DFT results

Formula; Space group; Case; observed; Method; Remark; Largest spin moment on one atom [μB]
Ni₂₀B₆Sn₃; Fm3̄m, No. 225; neutral Ni vacancy (VNi) (3-fold site), calculated in a cell of 29 atoms; -; WC; -; 0.001
VMoO₅; P4/n, No. 85; nanosheet, number of layers: 2; -; r²SCAN+D3(BJ); -; 0.653
Li₂FeNiO₄; I4̄m2, No. 119; neutral antisite Ni on the Li sublattice (NiLi) (site 2 of 2), calculated in a cell of 32 atoms; -; DFT (PBEsol); -; 2.879
HfVO₄; -; (010) surface slab, t_film ≈ 13 Å, surface ∥ parent {110}_tet, S replacing the outermost O; -; hybrid DFT (HSE06); -; 0.965
TiVO₄; Cmmm, No. 65; (100) surface plane, 6.5 Å thick film; -; PW91; -; 0.971
antiperovskite MgCNi₃; -; -; -; DFT (r2SCAN); -; 0.164
InAlO₃; R32, No. 155; N dopant on an O site (NO) (next to 2 Al and 2 In), with 16.7% nitrogen; -; DFT (PBEsol); doubtful; 0.483
elpasolite Rb₂NaCoF₆; -; -; -; revPBE; -; 3.117
VHfZrNbO₈; I4̄, No. 82; -; -; LAK; -; 1.835
thortveitite-type Mn₂V₂O₇; -; -; Mn2V2O7 (alpha, triclinic, P-1): ordered moment = 5.19 μB (single crystal, for Mn, 4 K, single-crystal neutron diffraction refinement); DFT (LDA); -; 3.518
MnZnF₂Cl₂; Cmmm, No. 65; (100) surface plane, 10.2 Å thick film; -; DFT (PBEsol); -; 3.929
ordered CrI₂.₅Br₀.₅; -; nanosheet; -; DFT (PBEsol); -; 2.794
Cs3P2Cl9; P-3m1; neutral P vacancy, 28-atom cell; -; r²SCAN+rVV10; -; 0.238
ordered KTa₀.₅Nb₀.₅O₃; P4/mmm, No. 123; Ru dopant on a Nb site (RuNb), 1-in-4 replacement; -; DFT (PBE); doubtful; 1.376
Na₂CuF₄; P2₁/c, No. 14; -; -; DFT (PBEsol); -; 0.700
NiAs2O6; P-31m; (11-20) surface, 4.9 Å film; -; DFT (PBE); -; 1.551
VF₄; -; nanosheet; -; DFT (LDA); -; 0.948
Zn₃SiGe₂N₆; C2/m, No. 12; neutral Zn vacancy (VZn) (site 2 of 2), calculated in a cell of 36 atoms; -; DFT (LDA); -; 0.000
AlAs; -; neutral antisite Al on the As sublattice (AlAs), calculated in a cell of 54 atoms; -; DFT (PBE); -; 0.725
MnB₂; P6/mmm, No. 191; neutral O interstitial (Oᵢ), calculated in a cell of 24 atoms; -; WC; doubtful: differences from other cells or methods may come from unequal k-meshes, smearings or other settings; 2.080
CoNiB; Fmmm; -; -; DFT (PBE); -; 0.656
MnS₂; Pa3̄, No. 205; (001) surface plane, 5.5 Å thick film; -; DFT (LDA); -; 3.295
BaCoMnGe₂; Fdd2, No. 43; (010) surface plane, 5.3 Å thick film; -; DFT (r2SCAN); -; 3.697
In2PSb; P-4m2; neutral Sb interstitial, 32-atom cell; -; DFT (r2SCAN); -; 0.123
SnMoS4; P-6m2; neutral Mo vacancy, 24-atom cell; -; DFT (LDA); -; 0.000
MnAs₂O₆; P3̄1m, No. 162; -; -; DFT (PBE); -; 4.238
ramsdellite MnO₂; Pnma, No. 62; -; MnO2 (rutile, P42/mnm): ordered moment = 2.34 μB (for Mn, neutron scattering); DFT (PBE); not the ground state; 2.744
cubic perovskite KNiF₃; -; -; ordered moment = 2.2 μB (perovskite, for Ni); vdW-DF-cx; not the ground state; 1.718
MnCoP; P6̄2m, No. 189; -; -; revPBE; -; 2.616
ordered Ge₀.₅Si₂.₅N₄; Pm, No. 6; neutral N vacancy (VN) (site 1 of 8), calculated in a cell of 28 atoms; -; DFT (PBE); -; 0.153
CsNiCl₃; P6₃/mmc, No. 194; -; ordered moment = 1.04 μB (for Ni, neutron scattering); DFT (LDA); -; 1.391
VSnS₂Se₂; Pm, No. 6; nanosheet, layer number N = 1; -; DFT (LDA); doubtful; 0.936